Computed values

formula & symmetry & system & functional & remark & conduction band minimum below the vacuum level [eV] & observed \\
\hline
W2Mo2SeS3Te4 & - & sheet & DFT-PBEsol & doubtful & 4.6 & - \\
monoclinic In₄AlGaAs₆(010) surface & Cm, #8 & 6.3 Å film & DFT-PBEsol & - & 4.5 & - \\
wurtzite AlN & P63mc & (10-10) surface, 5.4 Å film & HSEsol & - & 2.9 & AlN (P63mc): electron affinity 1.9 eV \\
HgZn3S4 & Cm & (010) surface, 7.7 Å film & PBEsol+D3(BJ) & - & 4.1 & - \\
hexagonal Ga₃PAs₂(10-10) surface & P6₃mc, #186 & 10.2 Å film & r2SCAN+D3(BJ) & - & 3.9 & - \\
A-gadolinium oxide(0001) surface & - & 11.7 Å film & DFT-PBEsol & - & 2.9 & Gd2O3 (Ia-3): electron affinity 2.5 eV \\
trigonal Y₃C₂I(11-20) surface & P-3m1, #164 & 3.7 Å film & HSEsol & - & 2.0 & - \\
rhombohedral CdCl₂ (cadmium chloride) & R-3m, #166 & two-dimensional (2D) nanosheet, 4 layers & r2SCAN+D3(BJ) & - & 4.1 & - \\
monoclinic In₂Al₂PAs₃(010) surface & Cm, #8 & 6.1 Å film & HSE06@PBE & - & 4.6 & - \\
wurtzite magnesium telluride(10-10) surface & P6₃mc, #186 & 8.0 Å film & WC & - & 3.4 & - \\
rhombohedral InGaPAs(11-20) surface & R3m, #160 & 8.3 Å film & DFT-HSE06 & - & 3.6 & - \\
orthorhombic LiSbF₂Br₂(100) surface & Pmn2₁, #31 & 5.9 Å film & DFT (LDA) & - & 4.1 & - \\
GeTe & - & (11-20) film, about 13 Å thick, with Cd for the outermost Ge & DFT-HSE06 & - & 4.1 & - \\
As₂Se₃ (arsenic triselenide) & - & two-dimensional (2D) nanosheet & DFT (LDA) & - & 4.8 & - \\
α-quartz silica(0001) surface & P3₁21, #152 & 5.5 Å film & DFT (LDA) & - & 5.1 & SiO2 (amorphous): electron affinity 0.9 eV (300 K, approximate) \\
rhombohedral Cd₅S₃Se₂(11-20) surface & R-3m, #166 & 4.0 Å film & DFT-PBE & - & 4.3 & - \\
alpha-copper indium diselenide(110) surface & - & 6.2 Å film & DFT (LDA) & - & 4.7 & CuInSe2 (I-42d): electron affinity 4.58 eV \\
monoclinic indium monoselenide & - & two-dimensional (2D) nanosheet, 1 layer & r2SCAN+rVV10 & - & 3.6 & InSe (layered, R3m): electron affinity 4.45 eV (few layers) \\
BiSeI & Pnma & (010) surface, 8.4 Å film & DFT-PBEsol & - & 4.2 & BiSeI (Pnma): electron affinity 4.1 eV (film, UPS ionisation energy minus the measured optical gap) \\
monoclinic HfZrS₄ & C2/m, #12 & two-dimensional (2D) nanosheet, 2 layers & rev-vdW-DF2 & - & 5.5 & - \\
cubic Sr₂FeH₆(111) surface & Fm-3m, #225 & 12.9 Å film & TPSS & doubtful & 0.8 & - \\
orthorhombic PbCaH₄(100) surface & Pmn2₁, #31 & 5.4 Å film & DFT-PBE & - & 2.5 & - \\
cubic gallium arsenide(110) surface & - & 4.0 Å film & HSE06@PBE & - & 3.4 & electron affinity 4.07 eV (single crystal, (110) face, photoelectric threshold minus gap) \\
tetragonal GeSc₂Te₄(100) surface & I-4m2, #119 & 11.7 Å film & DFT-PBEsol & - & 4.4 & - \\